Computed values

Formula & Space group & Case & Functional & Remark & Result & measured \\
\hline
KHS & P2_1/m, No. 11 & -1.2% biaxial strain in the (001) plane & PET-OMAD-S (machine-learned potential) & - & volume per atom 21.9 Å³/atom & - \\
YLu3O8 (yttrium lutetium oxide) & Cm, No. 8 & - & PBEsol0+SOC & doubtful: it includes the strain energy of another functional's geometry & enthalpy of mixing ΔH_mix from the C2/m end members YO2 and LuO2 2.020 meV per atom & - \\
RbLiSnCl6 & P312 & at 2 GPa & r2SCAN+D3(BJ) & - & lowest zone-center optical phonon frequency (negative if imaginary) 40.46 cm⁻¹; average high-frequency dielectric constant 2.771; long-wavelength index of refraction (isotropic average) 1.665; optical birefringence (extraordinary minus ordinary) -0.061 & - \\
KAlSbH & R3m, No. 160 & - & AK13 & doubtful & CBM effective mass 0.21 m₀ & - \\
moissanite-6H (SiC) & - & +3% biaxial strain in the (11-20) plane & hybrid DFT (HSE06) & - & computed electronic band gap 2.61 eV & unstrained SiC (6-layer polytype, P63mc): band gap = 3.02 eV (an indirect gap, less the exciton's binding energy, at 4.2 K, by photoluminescence) \\
LiMn3S4F2 & P-3m1 & -2% uniaxial strain along [11-20] & r2SCAN+rVV10 & - & density of states N(E) averaged over approximately E_F ± 0.2 eV 0.256 states/eV per atom; spin polarisation in the vicinity of the Fermi level 89.72 %; max. atomic spin moment m_s 4.144 Bohr magnetons; E_strained − E_unstrained 1.772 meV per atom; σ (uniaxial, tension positive) -1.918 GPa & - \\
AgInSeTe & I2_12_12_1, No. 24 & - & AM05 & doubtful: the gap is so narrow that the bands may be crossed or inverted & computed electronic band gap 0.06 eV & - \\
Nb3SeTe8 & C2/m & +1.12% shear strain between [100] and [010] & r2SCAN+D3(BJ) & - & density of states N(E) averaged over approximately E_F ± 0.4 eV 0.636 states/eV per atom; E_strained − E_unstrained 0.129 meV per atom; τ 0.136 GPa & - \\
SnO (tin oxide) & Pmn2_1, No. 31 & +1.2% shear strain between [100] and [001] & rVV10 & without LO-TO splitting & highest phonon wavenumber at q = 0 (without LO–TO splitting) 460 cm⁻¹ & - \\
Hf5S3Se5Te2 & P3m1, No. 156 & +4.5% biaxial strain in the (0001) plane & r2SCAN+D3(BJ) & - & lattice parameter a 3.919 Å; cell parameter along the c axis 30.53 Å; crystallographic density D_x 6.700 g/cm3; average nearest-neighbor distance 2.690 Å; shortest bond length from Te to its first coordination sphere 2.894 Å; longest Te bond length in the first coordination shell 2.894 Å & - \\
Sr2Ir2GaSi (strontium iridium gallium silicide) & P4mm, No. 99 & - & DFT-PBEsol & - & density of states N(E) averaged over approximately E_F ± 0.2 eV 0.487 states/eV per atom; shear modulus (VRH average) 39.68 GPa; Hill-averaged Young's modulus 94.36 GPa; elastic tensor component C11 164.5 GPa; elastic tensor component C12 48.17 GPa; elastic tensor component C13 25.29 GPa & - \\
AlGeTe3 & P-31m, No. 162 & - & DFT (LDA) & - & formation energy from the elements -0.22 eV atom⁻¹ & - \\
ZnAl2SnSb4 (zinc aluminum tin antimonide) & I-42m, No. 121 & - & DFT (r2SCAN) & doubtful & CBM effective mass 0.30 m₀ & - \\
FeC2N2S2 & C2/m, No. 12 & +1.5% uniaxial strain along [100] & r2SCAN+rVV10 & not the ground state; doubtful: two programs disagree under rVV10 & cell parameter along the c axis 6.076 Å & FeC2N2S2 (C2/m): a = 10.63, b = 3.742, c = 6.168 Å (10 K, neutron powder diffraction, on the paper's own axes) \\
ordered MgS0.5Te0.5 & R3m, No. 160 & +4.5% shear strain between [1-100] and [0001] & PET-OMat-S (machine-learned potential) & - & E_strained − E_unstrained 2.120 meV per atom; τ 0.514 GPa & - \\
In2Al2PSb3 & P-4m2, No. 115 & - & DFT (LDA) & - & formation energy from the elements -0.13 eV atom⁻¹ & - \\